First-principles data

With LDA, we obtain for a sheet of Ga2SeS a calculated electronic band gap of 2.40 eV. With HSE06@PBE, we obtain for W₂Mo₂S₅Se₃ (space group Cm) (+6.75% shear deformation between [001] and [010]) a calculated direct gap Eg,dir of 1.839 eV. Calculations on hexagonal LaCl₃ (space group P6₃/m) (-2.4% (0001) biaxial strain) with PBE yield an atomic volume of 26.7 A^3/atom. Calculations on the Ta-Ru-Ni-Al compound TaRuNiAl (space group P4mm) with PBEsol yield a single-crystal elastic constant C13 of 202.1 GPa, a single-crystal elastic constant C33 of 252.4 GPa, a single-crystal elastic constant C44 of 89.86 GPa, an intraband plasma frequency ωp (isotropic average) of 4.556 eV, an ab-plane unscreened plasma frequency of 4.636 eV and an unscreened plasma frequency along c of 4.392 eV. With PBE, we obtain for zinc blende CuO a single-crystal elastic constant C44 of 33.67 GPa. With r2SCAN, we obtain for GaAlNP (space group R3m) (at 10 GPa) a minimum optical phonon frequency ω_min at the Γ point (imaginary modes negative) of 122.3 cm^-1. Calculations on barium iron niobium oxide (Ba₂FeNbO₆) (space group P4/mmm) with PBEsol (remark: not the ground state) yield a single-crystal elastic constant C13 of 88.78 GPa, a single-crystal elastic constant C33 of 157.5 GPa, a single-crystal elastic constant C44 of 95.76 GPa, a largest atomic spin magnetic moment of 3.088 μ_B, a Poisson's ratio from the Hill-averaged bulk and shear moduli of 0.237 and a longitudinal acoustic velocity (polycrystalline average) of 6.230 km s⁻¹. Calculations on titanium tungsten oxide (TiWO₅) (space group Pmn2₁) with r2SCAN (remark: doubtful: it includes the strain energy of another functional's geometry) yield a ΔEf of -2.66 eV/atom. Calculations on ordered Ge₀.₃Si₀.₇ (space group Cm) with GFN1-xTB (tight binding) yield a longitudinal acoustic velocity (polycrystalline average) of 6.743 km s⁻¹, a speed of sound (shear waves, polycrystal) of 3.742 km s⁻¹ and a Debye temperature from elastic wave velocities of 438.8 K. Calculations on Al7P4As2Sb (space group P1) (on the lattice of Ga7P4As2Sb) with PBE+D3(BJ) (remark: doubtful) yield an electron effective mass of 0.33 m_0. Calculations on the Co-Cu-In compound CoCuIn (space group P3m1) (+0.5% (0001) biaxial strain) with MACE-MPA-0 (machine-learned potential) yield an energy relative to the unstrained structure of 0.586 meV atom⁻¹ and a mean biaxial stress (tension positive) of 1.294 GPa. Calculations on ordered AlP₀.₅As₀.₅ (space group P3m1) (under uniaxial strain of +1.5% in the [11-20] direction) with PET-OMat-S (machine-learned potential) yield an energy relative to the unstrained structure of 1.664 meV atom⁻¹ and a uniaxial stress σ (positive in tension) of 1.613 GPa. Calculations on yttrium scandium aluminum nitride (YSc₃AlN₅) (space group Cm) with MS2 yield a ΔEf of -1.75 eV/atom. Calculations on lithium chromium titanium oxide (LiCrTiO₄) (space group Imma) with rigid-ion Morse (force field) yield an atomic volume of 10.6 A^3/atom. With PBE0, we obtain for potassium copper antimonide (K₂CuSb) (space group Cmcm) (-2% (001) biaxial strain) a calculated electronic band gap of 2.36 eV. With PBEsol, we obtain for Cd₂InPO₂ (space group I4/mmm) a cell parameter a of 4.207 Å, a unit-cell edge length c of 11.68 Å, a density ρ of 6.467 g cm⁻³ and a ⟨dNN⟩ of 2.315 Å. Calculations on cubic TiC with PBE yield a bulk elastic modulus of 254 GPa. In the lab, TiC (Fm-3m) shows a bulk modulus of 240 GPa. With PET-MAD-S 1.6 (machine-learned potential), we obtain for WReO6 (space group P4/mmm) a minimum optical phonon frequency ω_min at the Γ point (imaginary modes negative) of -59.00 cm^-1. Calculations on 2H-WSe₂ (space group P6₃/mmc) (+3% (0001) biaxial strain) with PBE+D3(BJ) (remark: without LO-TO splitting) yield a highest-frequency Γ mode without LO–TO splitting of 297 cm^-1. In the lab, unstrained WSe2 (P63/mmc) shows a highest zone-centre phonon of 310 cm⁻¹ (resonant Raman scattering). With r2SCAN, we obtain for tungsten gallium carbide (W₃GaC) (space group Pm-3m) (lattice parameters set to Mn₃GaC values) a density of electronic states g(E) within roughly 0.2 eV on either side of the Fermi level of 0.422 states/eV per atom. Calculations on TaZrC2 (space group R-3m) (on the lattice of TaNbC2) with PET-OMat-S (machine-learned potential) yield a bulk elastic modulus of 335 GPa. With PET-OMAD-S (machine-learned potential), we obtain for LaTiO₂Se (space group P4/mmm) an atomic volume of 16.2 A^3/atom. With r2SCAN, we obtain for calcium manganese selenide (CaMn₂Se₃) (space group P-3m1) (remark: not the ground state) a total magnetic moment per atom of 1.67 μB per atom. With RPBE, we obtain for Heusler TiRu₂Al (space group Fm-3m) a bulk elastic modulus of 196 GPa.